With r²SCAN+rVV10, we obtain for Nb2SbO7F (Cmmm) a volume of 11.9 Å³ per atom. Experimentally, NaMgSb (P4/nmm) has a volume of 27.57 Å³/atom (diffraction). With r2SCAN, we obtain for NaMgSb (F-43m, No. 216) a volume of 26.6 Å³ per atom. As measured, SrMgF4 (P21) has a volume of 13.31 Å³/atom (298 K, diffraction). Calculations on SrMgF4 (strontium magnesium fluoride) (Cmc21, No. 36) with r2SCAN yield a volume of 13.3 Å³ per atom. With r2SCAN, we obtain for CoNiSb2 (P-3m1) a volume of 16.8 Å³ per atom. Calculations on KNa2SbS4 (I-42m, No. 121) with r²SCAN+rVV10 yield a volume of 24.4 Å³ per atom. Calculations on NiBi2Se (R-3m) with PBEsol yield a volume of 23.6 Å³ per atom. With r²SCAN+rVV10, we obtain for DyOCl (dysprosium oxychloride) (R-3m, No. 166) a volume of 19.0 Å³ per atom. Calculations on CsPd4P2 (Cmmm, No. 65) with PBE yield a volume of 22.2 Å³ per atom. Experiment gives MgH2 (P42/mnm) a volume of 10.27 Å³/atom (diffraction). With HSE06, we obtain for MgH2 (magnesium hydride) (C2/m, No. 12) a volume of 14.4 Å³ per atom. With r2SCAN, we obtain for LaZnPO (P63mc, No. 186) a volume of 18.7 Å³ per atom. With r2SCAN, we obtain for Na2PtTe2 (Cmc21, No. 36) a volume of 27.5 Å³ per atom. With r2SCAN, we obtain for LiAs2PO7 (P21, No. 4) a volume of 13.8 Å³ per atom. Calculations on AgI2Cl (Cmc21, No. 36) with r²SCAN+rVV10 yield a volume of 32.9 Å³ per atom. With r2SCAN, we obtain for Sr2Ag3Ge5 (P-4m2) a volume of 21.8 Å³ per atom. When AgOCN (P21/m) is measured, the volume is 14.89 Å³/atom (diffraction). With r²SCAN+rVV10, we obtain for AgOCN (silver isocyanate) (P21/m, No. 11) a volume of 14.0 Å³ per atom. Calculations on Cu2Pd3Se4 (P21/c, No. 14) with r2SCAN yield a volume of 17.8 Å³ per atom. Calculations on KAcS2 (R-3m, No. 166) with r2SCAN yield a volume of 31.3 Å³ per atom. With r²SCAN+rVV10, we obtain for ZrSnSe4 (Cmc21, No. 36) a volume of 26.6 Å³ per atom. Calculations on K3Be2F7 (P21/c, No. 14) with r²SCAN+rVV10 yield a volume of 15.5 Å³ per atom. Calculations on Ca2FeH6 (calcium iron hydride) (Fm-3m, No. 225) with r2SCAN yield a volume of 9.4 Å³ per atom. With r2SCAN, we obtain for Ba2FeIO6 (Fm-3m) a volume of 14.1 Å³ per atom. With PBE, we obtain for K2Au (Fd-3m, No. 227) a volume of 51.5 Å³ per atom. With HSE06, we obtain for BaHgAsH (P3m1, No. 156) a volume of 23.2 Å³ per atom. In experiments on K3Cu3P2 (R-3m), the volume is 23.53 Å³/atom (diffraction). With r2SCAN, we obtain for K3Cu3P2 (R-3m, No. 166) a volume of 23.1 Å³ per atom. Calculations on K2BiScTe4 (P2/m) with r2SCAN yield a volume of 35.0 Å³ per atom. Calculations on TiNbB4 (Pmmm, No. 47) with r2SCAN yield a volume of 8.9 Å³ per atom. Calculations on BaYIO6 (P312) with r2SCAN yield a volume of 16.9 Å³ per atom. With r2SCAN, we obtain for LuRuH3 (Pm-3m) a volume of 9.2 Å³ per atom. Calculations on HfCoGe (P-62m, No. 189) with r2SCAN yield a volume of 15.2 Å³ per atom. Calculations on ThNiGe (F-43m, No. 216) with r2SCAN yield a volume of 21.2 Å³ per atom. With rev-vdW-DF2, we obtain for CaBiI (P4/nmm, No. 129) a volume of 32.3 Å³ per atom. With r²SCAN+rVV10, we obtain for LaLuN2 (R-3m) a volume of 15.7 Å³ per atom.